Simulation summary

chalcopyrite CuAlS$_{2}$, at 4 GPa by DFT-PBEsol => mean atomic volume 17.4 A^3/atom [expt.: CuAlS2 (I-42d) at ambient pressure: volume = 18.57 Å³/atom (diffraction)]
Be1 Cd1 Ge2 P4 (space group I$\bar{4}$) by PET-OMAD-S (machine-learned potential) => mean atomic volume 19.6 A^3/atom
Ti1 W3 (space group Pm$\bar{3}$n) by DFT-PBEsol => mean atomic volume 15.8 A^3/atom
Ba3 O9 Sc4 (space group R$\bar{3}$m) by DFT-PBEsol => mean atomic volume 14.1 A^3/atom
Ba2 Br6 Na1 Tl1 (space group R3) by r²SCAN-L => mean atomic volume 39.4 A^3/atom
NaCl-type MgSe, -1% uniaxial strain along [111] by hybrid DFT (HSE06) => mean atomic volume 20.2 A^3/atom
Au2 Cu1 In2 Pd1 (space group P$\bar{4}$m2) by hybrid DFT (HSE06) => mean atomic volume 20.3 A^3/atom
Ag1 Au1 Cl4 (space group C2/c), +1% biaxial strain in the (001) plane by PET-OMAD-S+D3(BJ) (machine-learned potential) => mean atomic volume 22.4 A^3/atom [expt.: unstrained Ag1 Au1 Cl4 (C2/c): volume = 24.88 Å³/atom (diffraction)]
As1 P1 Se1 Te1 Zr2 (space group Cm) by rev-vdW-DF2 => mean atomic volume 21.5 A^3/atom
Ga3 Ru2 Sr1 (space group P6/mmm) by DFT (r2SCAN) => mean atomic volume 18.3 A^3/atom
ordered In$_{0.5}$Ga$_{0.5}$YN$_{2}$ (space group R3m) by DFT-PBEsol => mean atomic volume 15.6 A^3/atom
Li1 Sc1 Se2 (space group R3m) by optB88-vdW => mean atomic volume 22.8 A^3/atom
Al1 Ge4 La4 Pt3 (space group C2) by DFT (r2SCAN) => mean atomic volume 23.3 A^3/atom
AgBO2 (space group I-42d) by r²SCAN+D4 => mean atomic volume 9.2 A^3/atom
Al1 O1 P1 Se3 (space group P1) by DFT-PBEsol => mean atomic volume 23.4 A^3/atom
Al1 Bi1 Se3 (space group R3m) by PET-OMAD-S+D3(BJ) (machine-learned potential) => mean atomic volume 22.8 A^3/atom
As1 Bi3 In4 (space group P$\bar{4}$3m) by DFT-PBEsol => mean atomic volume 35.3 A^3/atom
HgMn4S2Te3 (space group R3m) by DFT-PBEsol (remark: not the ground state) => mean atomic volume 26.7 A^3/atom
Mo3 Nb1 (space group Immm) by DFT (r2SCAN) => mean atomic volume 16.1 A^3/atom
α-AgGaO$_{2}$ (space group R$\bar{3}$m), at 10 GPa by DFT (LDA) => mean atomic volume 11.1 A^3/atom [expt.: AgGaO2 (Pna21) at ambient pressure: volume = 13.59 Å³/atom (293 K, diffraction)]
Al1 Au2 (space group C2/m) by N12 => mean atomic volume 16.8 A^3/atom
O4 Pb3 (space group Pbam) by DFT (LDA) => mean atomic volume 15.7 A^3/atom [expt.: O4 Pb3 (P42/mbc): volume = 18.20 Å³/atom (293 K, diffraction)]
Ba2 Pd1 Sr2 (space group P4/mmm) by AM05 => mean atomic volume 44.0 A^3/atom
Au1 Cl6 Cs2 Cu1 (space group I4/mmm) by hybrid DFT (HSE06) => mean atomic volume 30.6 A^3/atom
In1 Sb1 Sn1 (space group P3m1), -0.75% uniaxial strain along [0001] by LAK => mean atomic volume 33.6 A^3/atom
AlB2-type CaSi$_{2}$, at 10 GPa by hybrid DFT (HSE06) => mean atomic volume 17.8 A^3/atom [expt.: CaSi2 (P-3m1) at ambient pressure: volume = 22.25 Å³/atom (diffraction)]
C3 Mo1 Si1 Ti1 (space group P3m1) by vdW-DF2 => mean atomic volume 12.8 A^3/atom
O9 Sn1 Sr3 Ti2 (space group P$\bar{3}$m1), -1.2% uniaxial strain along [11-20] by DFT-PBEsol => mean atomic volume 12.2 A^3/atom
CdAlNO (space group Pmc21) by DFT-PBEsol => mean atomic volume 12.7 A^3/atom
CsLaSSe (space group R3m) by hybrid DFT (HSE06) => mean atomic volume 34.4 A^3/atom
Sc1 Si2 Ti2 (space group P4/mbm) by DFT-PBEsol => mean atomic volume 15.8 A^3/atom
wurtzite ZnO (space group P63mc), +1% uniaxial strain along [11-20] by PET-OMat-S (machine-learned potential) => mean atomic volume 12.5 A^3/atom [expt.: unstrained ZnO (P63mc): volume = 11.90 Å³/atom (293 K, diffraction)]